{"compound": "Cs4MgBi2", "space_group": "R-3m", "system": "temperature: 300", "method": "DFT (r2SCAN)", "lattice thermal conductivity along c at 300 K by the Boltzmann equation in r2SCAN [W/(m K)]": 0.33}
{"compound": "MgAl2SnP4", "space_group": "I-4", "system": "temperature: 300, grain: 20", "method": "DFT (r2SCAN)", "lattice thermal conductivity along c at 300 K by the Boltzmann equation in r2SCAN [W/(m K)]": 22.36}
{"compound": "platinum diiodide (PtI2)", "space_group": "Pnnm", "system": "temperature: 300", "method": "r²SCAN+rVV10", "lattice thermal conductivity along c at 300 K by the Boltzmann equation in r2SCAN [W/(m K)]": 5.71}
{"compound": "ScSiSe3", "space_group": "P-31m", "system": "temperature: 300", "method": "r²SCAN+rVV10", "lattice thermal conductivity along c at 300 K by the Boltzmann equation in r2SCAN [W/(m K)]": 1.83}
{"compound": "SiSeS", "space_group": "I41/a", "system": "temperature: 300", "method": "DFT (r2SCAN)", "lattice thermal conductivity along c at 300 K by the Boltzmann equation in r2SCAN [W/(m K)]": 0.42}
{"compound": "BaHo2PdO5", "space_group": "P4/mbm", "system": "temperature: 300", "method": "DFT (r2SCAN)", "lattice thermal conductivity along c at 300 K by the Boltzmann equation in r2SCAN [W/(m K)]": 3.82}
{"compound": "KLiSi2", "space_group": "I41/acd", "system": "temperature: 300", "method": "DFT (r2SCAN)", "lattice thermal conductivity along c at 300 K by the Boltzmann equation in r2SCAN [W/(m K)]": 0.86}
{"compound": "LiInSb4", "space_group": "F222", "system": "temperature: 300", "method": "r²SCAN+rVV10", "lattice thermal conductivity along c at 300 K by the Boltzmann equation in r2SCAN [W/(m K)]": 3.34}
{"compound": "Cs4TlInSb4", "space_group": "Pnma", "system": "temperature: 300", "method": "r²SCAN+rVV10", "lattice thermal conductivity along c at 300 K by the Boltzmann equation in r2SCAN [W/(m K)]": 0.23}
{"compound": "AlSiCN", "space_group": "P3m1", "system": "temperature: 300", "method": "DFT (r2SCAN)", "lattice thermal conductivity along c at 300 K by the Boltzmann equation in r2SCAN [W/(m K)]": 233.57}
{"compound": "CaCdSi", "space_group": "F-43m", "system": "temperature: 300", "method": "r²SCAN+rVV10", "lattice thermal conductivity along c at 300 K by the Boltzmann equation in r2SCAN [W/(m K)]": 4.38}
{"compound": "ZnGeTeO6", "space_group": "P321", "system": "temperature: 300", "method": "DFT (r2SCAN)", "lattice thermal conductivity along c at 300 K by the Boltzmann equation in r2SCAN [W/(m K)]": 6.69}
{"compound": "calcite-type GaBO3", "space_group": "R-3c", "system": "temperature: 300", "method": "DFT (r2SCAN)", "lattice thermal conductivity along c at 300 K by the Boltzmann equation in r2SCAN [W/(m K)]": 17.54}
{"compound": "BaLa4Si3O13", "space_group": "P63", "system": "temperature: 300", "method": "DFT (r2SCAN)", "lattice thermal conductivity along c at 300 K by the Boltzmann equation in r2SCAN [W/(m K)]": 1.29}
{"compound": "PtSnS4", "space_group": "P2/m", "system": "temperature: 300", "method": "r²SCAN+rVV10", "lattice thermal conductivity along c at 300 K by the Boltzmann equation in r2SCAN [W/(m K)]": 35.52}
{"compound": "ZnGaGeN3", "space_group": "P21", "system": "temperature: 300", "method": "DFT (r2SCAN)", "lattice thermal conductivity along c at 300 K by the Boltzmann equation in r2SCAN [W/(m K)]": 74.59}
{"compound": "KYMg2Se4", "space_group": "P-3m1", "system": "temperature: 300", "method": "DFT (r2SCAN)", "lattice thermal conductivity along c at 300 K by the Boltzmann equation in r2SCAN [W/(m K)]": 2.51}
{"compound": "Li2Ti2CoIrSi2", "space_group": "I-42d", "system": "temperature: 300", "method": "DFT (r2SCAN)", "lattice thermal conductivity along c at 300 K by the Boltzmann equation in r2SCAN [W/(m K)]": 11.59}
{"compound": "LaHBr2", "space_group": "R3m", "system": "temperature: 300", "method": "r²SCAN+rVV10", "lattice thermal conductivity along c at 300 K by the Boltzmann equation in r2SCAN [W/(m K)]": 1.30}
{"compound": "alpha-beryllia", "system": "temperature: 300, grain: 20", "method": "DFT (r2SCAN)", "lattice thermal conductivity along c at 300 K by the Boltzmann equation in r2SCAN [W/(m K)]": 376.24, "observed": "thermal conductivity = 370 W/(m K) (300 K)"}
{"compound": "NdWN3", "space_group": "Pna21", "system": "temperature: 300", "method": "DFT (r2SCAN)", "lattice thermal conductivity along c at 300 K by the Boltzmann equation in r2SCAN [W/(m K)]": 5.73}
{"compound": "ordered Cs14Hg0.5Zn3.5P7", "space_group": "R-3", "system": "temperature: 300", "method": "DFT (r2SCAN)", "lattice thermal conductivity along c at 300 K by the Boltzmann equation in r2SCAN [W/(m K)]": 0.30}
{"compound": "Ba2Mg3F10", "space_group": "C2/m", "system": "temperature: 300", "method": "DFT (r2SCAN)", "lattice thermal conductivity along c at 300 K by the Boltzmann equation in r2SCAN [W/(m K)]": 1.44}
{"compound": "Rb2TlCdGaSe4", "space_group": "P212121", "system": "temperature: 300", "method": "DFT (r2SCAN)", "lattice thermal conductivity along c at 300 K by the Boltzmann equation in r2SCAN [W/(m K)]": 0.19}
{"compound": "Ca2PbZr3O9", "space_group": "Pnma", "system": "temperature: 300", "method": "DFT (r2SCAN)", "lattice thermal conductivity along c at 300 K by the Boltzmann equation in r2SCAN [W/(m K)]": 1.88}
{"compound": "ruthenium tetraphosphide (RuP4)", "space_group": "P41212", "system": "temperature: 300", "method": "DFT (r2SCAN)", "lattice thermal conductivity along c at 300 K by the Boltzmann equation in r2SCAN [W/(m K)]": 15.14}
{"compound": "KIrO2", "space_group": "P63/mmc", "system": "temperature: 300", "method": "DFT (r2SCAN)", "lattice thermal conductivity along c at 300 K by the Boltzmann equation in r2SCAN [W/(m K)]": 5.78}
{"compound": "WMoO6", "space_group": "R3", "system": "temperature: 300", "method": "DFT (r2SCAN)", "lattice thermal conductivity along c at 300 K by the Boltzmann equation in r2SCAN [W/(m K)]": 4.49}
{"compound": "lithium aluminum disulfide (LiAlS2)", "space_group": "P-4m2", "system": "temperature: 300", "method": "DFT (r2SCAN)", "lattice thermal conductivity along c at 300 K by the Boltzmann equation in r2SCAN [W/(m K)]": 17.91}
{"compound": "Li2AgTaTe4", "space_group": "P-42m", "system": "temperature: 300", "method": "DFT (r2SCAN)", "lattice thermal conductivity along c at 300 K by the Boltzmann equation in r2SCAN [W/(m K)]": 2.89}
{"compound": "ordered Ga0.5Al0.5Te", "space_group": "R3m", "system": "temperature: 300", "method": "r²SCAN+rVV10", "lattice thermal conductivity along c at 300 K by the Boltzmann equation in r2SCAN [W/(m K)]": 1.55}
{"compound": "AlSbTe", "space_group": "Pnma", "system": "temperature: 300", "method": "DFT (r2SCAN)", "lattice thermal conductivity along c at 300 K by the Boltzmann equation in r2SCAN [W/(m K)]": 2.60}